First-principles data

When Be2SiCN4 (I2_12_12_1) is calculated with GGA-PBEsol, the static k value is 8.5.
We ran vdW-DF3-opt1 on AlBN2 (Pmn2_1) (under an applied pressure of 8 GPa) and found that its volume is 7.8 Å³ per atom.
When In2Au2MgBa (P-3m1) is calculated with HSE06, the enthalpy of formation is -0.56 eV atom⁻¹.
We ran MACE-MPA-0 (machine-learned potential) on SnY2S4 (C2/m) and found that its volume is 27.0 Å³ per atom.
We ran HSE06+D3 on 2H-SnS2 ((10-10) in-plane biaxial strain of -0.8%) and found that its lattice parameter c is 6.028 Å, its ρ_calc is 4.394 g/cm^3, its avg. NN distance rNN is 2.550 Å, its shortest bond length from Sn to its first coordination sphere is 2.550 Å, its maximum distance from Sn to its first-shell neighbors is 2.562 Å and its εzz (z normal to the (10-10) plane) is 0.247 %. As measured, unstrained SnS2 (CdI2 type, P-3m1) has a = 3.65, c = 5.89 Å. As measured, unstrained SnS2 (P-3m1) has a density of 4.5 g/cm³ (288 to 298 K).
When Ti2Ru (Cmcm) is calculated with GGA-PBEsol, the average DOS within approximately ±0.2 eV of the Fermi level is 0.795 states/eV per atom, the orientationally averaged ρλ figure of merit is 10.67 10⁻¹⁶ Ω m² and the energy difference ΔE with respect to the P4/mmm phase is -28.27 meV/atom.
When Ag3AsSe4 (P-43m) ((111) biaxial strain, ε∥ = -2.4%, ε⊥ = 0) is calculated with HSE06, the softest optical mode frequency at q = 0 (negative if unstable) is -28.97 cm^-1.
When NiZnSb (F-43m) is calculated with r²SCAN, the ρ_calc is 8.025 g/cm^3, the avg. NN distance rNN is 2.547 Å, the lattice parameter a is 5.882 Å and the mean bond length between the Zn site and its 4 nearest neighbours is 2.547 Å.
We ran MACE-MPA-0 (machine-learned potential) on MgHg4STe4 (I-4m2) (+0.75% biaxial strain in the (001) plane) and found that its volume is 34.7 Å³ per atom.
We ran rSCAN on ZrS (P4/nmm) ((110) in-plane biaxial strain of +1.6%) and found that its volume is 18.4 Å³ per atom. Experimentally, unstrained ZrS (P4/nmm) has a volume of 19.88 Å³/atom (diffraction).
We ran PET-OMAD-S (machine-learned potential) on Hg5MgSe4Te2 (P3m1) and found that its enthalpy of formation is -0.32 eV atom⁻¹.
When Al3Ga2As5 (R3m) is calculated with rev-vdW-DF2, the mh* (harmonic average over directions) is 0.162 m₀.